DFT results

1. C26H36N2O2 (space group P-1): r2SCAN+rVV10 volume 8 Å^3/atom
2. Cs2BaP2O7 (space group P21/c): r2SCAN volume 19 Å^3/atom; vs experiment: volume 18.54 Å³/atom (296 K, diffraction)